WC predicts that trigonal Te (P3121) (+2% biaxial strain in the (0001) plane) has an electron band mass of 0.07 m0. Measurements on unstrained Te (P3121) find an electron mass of 0.08 m_e.
MACE-MPA-0 (machine-learned potential) gives rhombohedral O4Sc2Zn (R3m) (remark: without LO-TO splitting) a highest optical phonon frequency at Γ of 608 cm^-1.
PBEsol predicts that tetragonal INaSiSr2 (P4mm) (remark: without LO-TO splitting) has a highest optical phonon frequency at Γ of 278 cm^-1.
HSE06@PBE predicts that monoclinic B6NP5 (Cm) (+1.5% shear, axes [100] and [010]) has a calculated energy gap of 2.01 eV.
PBEsol predicts that TaZrSi2 (R-3m) (remark: without LO-TO splitting) has a highest optical phonon frequency at Γ of 371 cm^-1.
GFN1-xTB (tight binding) predicts that In4PAs3 (Pmm2) (+1.2% biaxial strain in the (001) plane) has an elastic strain energy of 1.162 meV atom⁻¹ and a mean in-plane stress (negative in compression) of 0.579 GPa.
r2SCAN gives RuMn3S8 (R-3) a calculated energy gap of 0.00 eV.
PBE+D3 predicts that Mg2Br3I (P3m1) has a calculated energy gap of 3.03 eV.
PBE predicts that tetragonal Ag4O4V (I-4) ((100) biaxial strain, ε = +0.5%) (remark: doubtful) has a density of electronic states g(E) within roughly 0.2 eV on either side of the Fermi level of 0.194 states/eV per atom.
GW (G₀W₀@PBE) gives cubic rubidium magnesium trifluoride a calculated energy gap of 11.33 eV.
GLLB-SC gives antifluorite dimagnesium germanide a hole conductivity effective mass (directional harmonic mean) of 0.209 m0. Experiment gives Mg2Ge (Fm-3m) a hole mass of 0.31 m_e (quoted in a review).
PBEsol gives orthorhombic Hf2N4NbTi (Cmmm) a maximum first-shell N–neighbour separation r_max of 2.248 angstrom.
PBE predicts that CoIr2NiSi4 (Pm) (-1% biaxial strain in the (001) plane) has a maximum first-shell Si–neighbour separation r_max of 2.734 angstrom and a strain component in the direction normal to (001) of 0.897 %.
PBE predicts that monoclinic As2Cl8S2Zn3 (C2/m) (under 4 GPa) has a calculated lowest direct bandgap of 2.431 eV.
PBEsol gives monoclinic Ag2LaNaZn2 (Cm) (uniaxially strained by +1.6% along [010], zero transverse strain) a density of electronic states g(E) within roughly 0.2 eV on either side of the Fermi level of 0.602 states/eV per atom, an elastic strain energy of 1.289 meV atom⁻¹ and a uniaxial stress σ (positive in tension) of 1.516 GPa.
r2SCAN gives zinc blende indium monoarsenide (F-43m) (remark: doubtful: the gap is so narrow that the bands may be crossed or inverted) a calculated lowest direct bandgap of 0.084 eV. As measured, it has a band gap of 0.36 eV (zincblende, 300 K, direct).
PBEsol gives orthorhombic osmium diantimonide (Pnnm) a min. optical phonon freq. at Γ (imag. as negative) of 92.89 cm^-1.
SevenNet-l3i5 (machine-learned potential) predicts that ZrMoN2 (P-3m1) has a bulk elastic modulus of 334 GPa.
PBEsol gives C (Fd-3m) a V/N of 5.6 Å³/atom. In experiments on it, the volume is 5.67 Å³/atom (323 K, diffraction).
MACE-MPA-0 (machine-learned potential) gives tetragonal Ba2NbO6Sn (P4/mmm) an arithmetic mean of the Voigt and Reuss shear moduli of 74.51 GPa, a Hill-averaged Young's modulus of 181.9 GPa, an elastic constant C11 of 221.6 GPa, an elastic constant C12 of 58.54 GPa, an elastic constant C13 of 52.43 GPa and an elastic constant C33 of 207.0 GPa.
HSE06 predicts that orthorhombic AlO6Pb2Ta (Pmm2) has a calculated energy gap of 2.57 eV.
PBE gives tetragonal BiNaNb2O6 (P4mm) a V/N of 13.4 Å³/atom.
PBE gives BaPb2Sn3O9 (P4/mmm) (+2% biaxial strain in the (001) plane) (remark: doubtful) a hole conductivity effective mass (directional harmonic mean) of 1.661 m0 and an elastic strain energy of 9.010 meV atom⁻¹.
WC gives trigonal SeTeZn2 (P3m1) an electron band mass of 0.06 m0.